HSE06 gives wurtzite ZnO (P63mc) a calculated VBM–CBM gap of 2.53 eV. Experimentally, it has a band gap of 3.34 eV.
HSE06 predicts that trigonal BiPtSbO6 (P-31c) has a calculated VBM–CBM gap of 2.81 eV.
HSE06 predicts that tetragonal SrCu2O2 (strontium copper oxide) (I4_1/amd) has a calculated VBM–CBM gap of 3.19 eV. As measured, it has a band gap of 3.3 eV.
r²SCAN gives RuSi2 (Cmce) a calculated VBM–CBM gap of 0.78 eV.
r²SCAN gives cubic Ca6RuO8 (calcium ruthenium oxide) (Fm-3m) a calculated VBM–CBM gap of 0.49 eV.
DD-r2SCANH with spin-orbit coupling gives orthorhombic Mg5ZnN4 (magnesium zinc nitride) (Pmmn) a calculated VBM–CBM gap of 2.65 eV.
DD-RSH-CAM with spin-orbit coupling gives monoclinic Cd2UO5 (cadmium uranium oxide) (C2/c) a calculated VBM–CBM gap of 5.19 eV.
DD-r2SCANH with spin-orbit coupling gives orthorhombic Cs2CeO3 (cesium cerium oxide) (Cmc2_1) a calculated VBM–CBM gap of 5.26 eV.